Calculated properties

Task: estimate the HSE result for monoclinic Mg5VO6 (space group #12).
Answer: calculated widest gap near the Fermi level 3.059 eV, calculated gap between filled and empty levels 3.059 eV and largest spin moment on one atom 2.393 μB

Task: estimate the CAM-B3LYP result for monoclinic BaSrPtO3 (space group #12) (remark: doubtful: the step to a band edge, which was taken from another method's bands, may not hold here).
Answer: calculated widest gap near the Fermi level 4.825 eV and calculated gap between filled and empty levels 4.825 eV

Task: estimate the B3LYP result for tetragonal BaWO4.
Answer: calculated widest gap near the Fermi level 6.633 eV and calculated gap between filled and empty levels 6.633 eV

Task: estimate the GGA-PBEsol result for a neutral Zn antisite on the Sc site (Zn_Sc) in orthorhombic ScZnRhO4 (space group #74) (supercell of 28 atoms).
Answer: calculated widest gap near the Fermi level 0.721 eV and calculated gap between filled and empty levels 0.000 eV

Task: estimate the HISS result for a neutral Se antisite on the S site (Se_S) (site 2 of 5) in trigonal Zn8S5SeTe2 (space group #156) (supercell of 48 atoms).
Answer: calculated widest gap near the Fermi level 1.645 eV and calculated gap between filled and empty levels 1.645 eV

Task: estimate the HSE result for Ge-site B (B_Ge) in clinoenstatite-type MgGeO3 (25% B doping).
Answer: calculated widest gap near the Fermi level 2.550 eV, calculated gap between filled and empty levels 2.534 eV, net spin moment of the cell 1 μB and largest spin moment on one atom 0.676 μB
In the lab, undoped MgGeO3 (Pbca) shows an optical gap of 5.68 eV (polycrystal, 295 K, diffuse reflectance).

Q: What does HSE give for monoclinic BaAgAsTe3 (space group #11)?
A: The calculated widest gap near the Fermi level is 0.550 eV and the calculated gap between filled and empty levels is 0.550 eV.

Q: What does GGA-PBEsol give for a neutral Al vacancy (V_Al) in orthorhombic BaAl2O4 (space group #40) (supercell of 42 atoms)?
A: The calculated widest gap near the Fermi level is 3.260 eV and the calculated gap between filled and empty levels is 0.269 eV.
When BaAl2O4 (P63) is measured, the optical gap is 6.5 eV (roughly, at 10 K, by ultraviolet excitation spectroscopy, on a powder).

Q: What does mBJ give for ilmenite-type LiNbO3?
A: The calculated widest gap near the Fermi level is 4.738 eV and the calculated gap between filled and empty levels is 4.738 eV.
Experiment gives LiNbO3 (R3c) an optical gap of 3.91 eV (UV absorption edge at an absorption coefficient of 20 cm-1).

Q: What does GGA-PBEsol give for a neutral F vacancy (V_F) in rhombohedral Na3MoO3F3 (space group #146) (supercell of 30 atoms)?
A: The calculated widest gap near the Fermi level is 2.897 eV and the calculated gap between filled and empty levels is 0.082 eV.

Q: What does DD-RSH-CAM give for S-site C (C_S) (next to 2 Ag and 2 Ge) in monoclinic Ag2GeS3 (space group #8) (1/18 substitution)?
A: The calculated widest gap near the Fermi level is 1.161 eV.
In the lab, undoped Ag2GeS3 (Cmc21) shows a band gap of 1.98 eV (optical absorption edge).

Task: estimate the PBE0 result for trigonal SnSi11 (space group #157).
Answer: calculated widest gap near the Fermi level 1.730 eV and calculated gap between filled and empty levels 1.730 eV

Q: What does r²SCAN give for Ge-site B (B_Ge) (4-fold site) in monoclinic CaGe2O5 (1/8 substitution)?
A: The calculated widest gap near the Fermi level is 3.133 eV and the calculated gap between filled and empty levels is 0.353 eV.

Task: estimate the r2SCAN+D3(BJ)-ATM result for a neutral As vacancy (V_As) in orthorhombic Cs2AuAs (space group #63) (supercell of 32 atoms) (remark: doubtful: the moment doesn't fit the electron count, so bands are partly filled on this k-mesh).
Answer: calculated widest gap near the Fermi level 0.817 eV and calculated gap between filled and empty levels 0.000 eV

Task: estimate the HSE result for Ag substituting for Zn (site 3 of 3) in alpha-Zn3P2 (space group P42/nmc) (1 in 24).
Answer: calculated widest gap near the Fermi level 0.915 eV and calculated gap between filled and empty levels 0.000 eV
In experiments on undoped Zn3P2 (P42/nmc), the band gap is 1.5 eV (300 K, direct).

Task: estimate the r2SCAN+D3(BJ) result for rhombohedral Cd2Zn2S3Se (space group #160).
Answer: calculated widest gap near the Fermi level 1.660 eV and calculated gap between filled and empty levels 1.660 eV